Simulation summary

formula & space group & measured & functional & formation energy per atom [eV per atom] \\
\hline
triclinic Sr$_4$Al$_2$O$_6$(O$_2$) & P1, No. 1 & - & r2SCAN & -2.9 \\
L12 ScPt$_3$ & Pm-3m, No. 221 & formation enthalpy = -380 kJ/mol, or -0.98 eV/atom & r2SCAN & -1.1 \\
tetragonal MgGa$_2$Te$_4$ & I-4, No. 82 & - & HSEsol & -0.6 \\
rhombohedral SnAsTe$_3$ & R3m, No. 160 & - & optB88-vdW & -0.1 \\
rhombohedral HgGa$_4$Sb$_4$Te & R3m, No. 160 & - & r2SCAN+rVV10 & -0.2 \\
trigonal Na$_2$Ge(OH)$_6$ (sodium hexahydroxogermanate) & P-3, No. 147 & - & r2SCAN & -1.4 \\
monoclinic Ca$_3$BiMn$_4$O$_{12}$ & Pm, No. 6 & - & r2SCAN & -2.4 \\
orthorhombic LaRhGa$_2$ & Cmcm, No. 63 & - & r2SCAN & -0.8 \\